Computed values

We ran PBE on VZrSi (P4/nmm) and found that its atomic volume is 16.4 Å3/atom. In the lab, VZrSi (P4/nmm) shows a volume of 16.41 Å³/atom (diffraction).
When Mg5Ag (Amm2) is calculated with r2SCAN, the atomic volume is 20.8 Å3/atom.
When CuTl3KCl5 (Amm2) is calculated with r2SCAN+rVV10, the atomic volume is 25.8 Å3/atom.
When Mo3W2TaP2 (C2) (no spin) is calculated with r2SCAN, the atomic volume is 14.8 Å3/atom.
When ScNa4O2F3 (P6_3mc) is calculated with r2SCAN, the atomic volume is 11.9 Å3/atom.
When HgK2RbF5 (C2/c) is calculated with r2SCAN+rVV10, the atomic volume is 17.6 Å3/atom.
When Li2CoO4 (P-3m1) is calculated with r2SCAN+U, the atomic volume is 8.2 Å3/atom.
We ran PBE on CrKO2 (R3m) and found that its atomic volume is 12.3 Å3/atom. When CrKO2 (R-3m) is measured, the volume is 11.97 Å³/atom (diffraction).
When Co3Th7 (P6_3mc) is calculated with r2SCAN, the atomic volume is 25.3 Å3/atom. When it is measured, the volume is 25.82 Å³/atom (diffraction).
When Cu3Mn3GeAs2 (P-62m) is calculated with PBE, the atomic volume is 14.5 Å3/atom.
When MnC6I2 (P-3m1) is calculated with r2SCAN+rVV10, the atomic volume is 18.0 Å3/atom.
When LaNaCs2I6 (P2_1/c) is calculated with PBE, the atomic volume is 49.6 Å3/atom.
We ran r2SCAN on TlF3 (Pnma) and found that its atomic volume is 12.5 Å3/atom. Experiment gives it a volume of 12.25 Å³/atom (diffraction).
We ran r2SCAN on monoclinic LiBO2 and found that its atomic volume is 9.3 Å3/atom. Experimentally, it has a volume of 9.26 Å³/atom (diffraction).
We ran r2SCAN+rVV10 on AgTcF7 (P-1) and found that its atomic volume is 13.9 Å3/atom.
When Gd3AsO3 (C2/m) is calculated with r2SCAN, the atomic volume is 18.3 Å3/atom.
When Mg3LaP3 (P6_3/mmc) is calculated with r2SCAN, the atomic volume is 23.6 Å3/atom.
We ran PBE on CaSc3O5 (C2/m) and found that its atomic volume is 12.0 Å3/atom.
When Ni6Nb7 (R-3m) is calculated with r2SCAN, the atomic volume is 14.3 Å3/atom.
We ran r2SCAN on InAcNa2 (Fm-3m) and found that its atomic volume is 29.9 Å3/atom.
We ran r2SCAN on MnFeAs2 (C2/m) and found that its atomic volume is 16.1 Å3/atom.
When CrNaTe3 (Cmcm) is calculated with PBE, the atomic volume is 31.4 Å3/atom.
We ran HSE06+D3 on ordered PdI0.5Br1.5 (C2) and found that its atomic volume is 26.2 Å3/atom.
We ran r2SCAN on V2SiB2 (Cmmm) and found that its atomic volume is 9.6 Å3/atom.
When VAcO4 (I4_1/amd) is calculated with r2SCAN+U, the atomic volume is 16.4 Å3/atom.
We ran r2SCAN on LiK2BN2 (I4/mmm) and found that its atomic volume is 17.6 Å3/atom.
We ran r2SCAN on Ga4Mn3Si3N10 (P1) and found that its atomic volume is 11.0 Å3/atom.
When ZrSi (Pnma) is calculated with PBE, the atomic volume is 17.7 Å3/atom. Experiment gives ZrSi (Cmcm) a volume of 17.49 Å³/atom (diffraction).
We ran r2SCAN+rVV10 on AlBa3Sb3 (Cmce) and found that its atomic volume is 38.5 Å3/atom.
We ran r2SCAN on MnSr5O7 (P4/mmm) and found that its atomic volume is 14.9 Å3/atom.
When InTaI6 (P-31c) is calculated with r2SCAN+rVV10, the atomic volume is 39.2 Å3/atom.
We ran r2SCAN on MgCu2SiS4 (Cmcm) and found that its atomic volume is 19.5 Å3/atom. Measurements on MgCu2SiS4 (Pmn21) find a volume of 18.83 Å³/atom (293 K, diffraction).